{"formula": "TaFe2", "sg": "P63/mmc", "xc": "rev-vdW-DF2", "Ta spin moment [Bohr magnetons]": 0.08, "Fe spin moment [Bohr magnetons]": 1.00}
{"formula": "cubic zinc(II) sulfide", "xc": "r2SCAN+D4", "remark": "without LO-TO splitting", "maximum zone-center phonon frequency (no LO-TO splitting) [cm^-1]": 279, "observed": "highest zone-centre phonon 277.5 cm⁻¹ (16 K, Raman scattering)"}
{"formula": "Be₃Mn₄Si₃O₁₂S", "sg": "P4̄3n, no. 218", "xc": "BLYP", "cell length a [Å]": 8.371, "observed": "a = 8.291 Å (helvite)"}
{"formula": "CsCl-type TlI", "sg": "Pm-3m", "xc": "BLYP", "cell length a [Å]": 4.454, "observed": "a = 4.2 Å (CsCl type, 298 K)"}
{"formula": "Li2O", "sg": "Fm-3m", "xc": "PET-OMat, Reuss's bound at 300 K, on a structure that the potential relaxed and DFT didn't", "B0 [GPa]": 77, "observed": "bulk modulus 90 GPa (anti-fluorite)"}
{"formula": "HfPtSn", "sg": "F-43m", "xc": "vdW-DF-cx", "cell length a [Å]": 6.315, "observed": "a = 6.31 Å (diffraction)"}
{"formula": "Fe3Si", "sg": "Fm-3m", "xc": "revTPSS", "V/N [Å^3/atom]": 10.6, "observed": "volume 11.24 Å³/atom (diffraction)"}
{"formula": "corundum-type titanium sesquioxide", "sg": "R3̄c, no. 167", "xc": "PBE0", "cell length a [Å]": 5.194, "c [Å]": 13.529, "observed": "a = 5.139, c = 13.659 Å (D5_1)"}
{"formula": "CaGa2O4", "sg": "Pna21", "xc": "revPBE+D3", "static dielectric constant κ": 12.7, "observed": "CaGa2O4 (phase not stated): static permittivity 10.6 (ceramic, at microwave frequency, sintered at 1275 C)"}
{"formula": "cotunnite-type PbBr2", "sg": "Pnma", "xc": "PBE+D3", "computed direct band gap [eV]": 3.23, "observed": "band gap 4.1 eV (8 K, two-photon excitation spectroscopy)"}
{"formula": "SrMgSnSe₄", "sg": "Fdd2, no. 43", "xc": "r2SCAN meta-GGA", "E_form [eV per atom]": -1.29}
{"formula": "LaCu₂", "sg": "P6/mmm, no. 191", "xc": "DFT (PBE)", "cell length a [Å]": 4.346, "c [Å]": 3.853, "observed": "a = 4.346, c = 3.82 Å (300 K, powder X-ray diffraction)"}
{"formula": "RuO2", "sg": "Pa-3", "xc": "PBE0", "remark": "in its own antiferromagnetic order", "magnetization M [Bohr magnetons per atom]": 0.00}
{"formula": "vanadyl molybdate", "sg": "P4/n, no. 85", "xc": "r2SCAN meta-GGA", "cell length a [Å]": 6.592, "c [Å]": 4.332, "observed": "a = 6.608 Å"}
{"formula": "ScCu2", "sg": "I4/mmm", "xc": "DFT (PBEsol)", "E_form [eV per atom]": -0.25}
{"formula": "monoclinic zirconium oxide", "sg": "P2₁/c, no. 14", "xc": "DFT (PBE)", "E_form [eV per atom]": -3.42, "observed": "formation enthalpy -259 kcal/mol (monoclinic, 298 K)"}
{"formula": "lithium trivanadate", "sg": "P2₁/m, no. 11", "xc": "HSEsol", "remark": "the highest polar mode's", "frequency of the q = 0 transverse optical mode [cm^-1]": 1105}
{"formula": "NaFeO2", "sg": "Pna21", "xc": "B3LYP", "remark": "in its own antiferromagnetic order", "magnetization M [Bohr magnetons per atom]": 0.00, "observed": "NaFeO2 (R-3m): saturation moment per atom 1.25 μB (in a saturating field, pulsed-field magnetization to 25 T)"}
{"formula": "zircon-type thulium orthophosphate", "xc": "HSE06 hybrid DFT", "G (polycrystalline average) [GPa]": 73.5, "E_iso [GPa]": 191, "isotropic Poisson ratio ν": 0.296, "second-order elastic constant C11 [GPa]": 287, "second-order elastic constant C12 [GPa]": 31.9, "second-order elastic constant C13 [GPa]": 104, "observed": "Young's modulus 162 GPa (polycrystal, 98% dense), Poisson's ratio 0.303 (polycrystal, 98% dense)"}
{"formula": "AlB2-type ScB2", "sg": "P6/mmm", "xc": "vdW-DF3-opt2", "second-order elastic constant C33 [GPa]": 382, "second-order elastic constant C44 [GPa]": 190, "second-order elastic constant C66 [GPa]": 227}
{"formula": "9R-BaRuO3", "sg": "R-3m", "xc": "MS2", "remark": "without LO-TO splitting", "maximum zone-center phonon frequency (no LO-TO splitting) [cm^-1]": 638, "observed": "highest zone-centre phonon 625 cm⁻¹ (9-layer polytype, single crystal, 300 K, Raman scattering)"}
{"formula": "chalcopyrite copper aluminum sulfide", "xc": "DFT (PBEsol)", "cell length a [Å]": 5.257, "c [Å]": 10.463, "observed": "a = 5.323, c = 10.44 Å (chalcopyrite, 298 K)"}
{"formula": "elpasolite cesium sodium bismuth chloride", "case": "after r2SCAN+rVV10 structural relaxation", "xc": "B3LYP", "computed E_gap [eV]": 5.08, "observed": "optical gap 3.1 eV (powder, diffuse reflectance)"}
{"formula": "K3YF6", "sg": "P21/c", "xc": "revTPSS", "cell length a [Å]": 6.368, "cell length b [Å]": 6.622, "c [Å]": 11.064, "unit-cell angle β [deg]": 124.37, "observed": "a = 6.338, b = 6.543 Å (single crystal, single-crystal X-ray diffraction, on the paper's own axes)"}